Computed values

We ran DFT (r2SCAN) on NiRhSi2 (space group Pmn2_1) and found that its density is 6.97 g/cm3, its E_compound − E_competing phases is 3 meV per atom, its cohesive energy of the solid is 5.52 eV per atom and its density of states at the Fermi level is 0.27 per eV per atom. We ran DFT (r2SCAN) on Ca3AsBr3 (space group Pm-3m) and found that its density is 3.48 g/cm3, its E_compound − E_competing phases is 6 meV per atom and its cohesive energy of the solid is 3.92 eV per atom. We ran r2SCAN+U on manganese hexafluorozirconate (MnZrF6) (space group R-3) and found that its enthalpy of formation is -3.64 eV per atom. When La2Lu2IrAu3 (space group Pmm2) (no spin) is calculated with DFT (r2SCAN), the calculated energy gap is 0.00 eV. When ordered Cs0.75K0.25Pb (space group P-4n2) is calculated with hybrid DFT (HSE06), the calculated energy gap is 0.83 eV. When Ba2LaBiO6 (space group R-3) is calculated with r2SCANh, the net magnetic moment μ is 0.00 μ_B/atom. We ran r2SCAN+rVV10 on BaHgSn (space group P6_3mc) and found that its modulus of rigidity is 25 GPa and its Young's modulus of elasticity is 62 GPa. When Ca3Ni2Rh7B6 (space group Cmmm) (no spin) is calculated with DFT (r2SCAN), the density is 7.48 g/cm3, the cohesive energy of the solid is 5.62 eV per atom and the density of states at the Fermi level is 0.381 per eV per atom. When Li2Mn5As4 (space group I-42m) is calculated with r2SCAN+rVV10, the net magnetic moment μ is 0.45 μ_B/atom. When LaNi2H7 (space group P6/mmm) is calculated with DFT (r2SCAN), the net magnetic moment μ is 0.00 μ_B/atom. When Li3RhIn2 (space group Cmmm) is calculated with DFT (r2SCAN), the density is 5.71 g/cm3, the E_compound − E_competing phases is 108 meV per atom and the density of states at the Fermi level is 0.38 per eV per atom. We ran DFT (r2SCAN) on RbCuO2 (space group Cmcm) and found that its mean atomic volume is 19.4 Å³ per atom. Measurements on it find a volume of 19.50 Å³/atom (diffraction). When Cs2NiAs2 (space group Ibam) is calculated with DFT (r2SCAN), the density is 4.54 g/cm3, the E_compound − E_competing phases is 173 meV per atom, the cohesive energy of the solid is 2.72 eV per atom and the density of states at the Fermi level is 0.76 per eV per atom. When LiMgVF7 (space group Imma) is calculated with r2SCAN+U (remark: the magnetic order is undecided), the net magnetic moment μ is 0.10 μ_B/atom. When Ni2In-type MnNiSi is calculated with r2SCAN+rVV10, the density is 6.66 g/cm3, the E_compound − E_competing phases is 69 meV per atom, the cohesive energy of the solid is 4.87 eV per atom and the density of states at the Fermi level is 0.46 per eV per atom. We ran r2SCAN+rVV10 on TlPb2Te4 (space group P-3m1) and found that its calculated energy gap is 0.00 eV.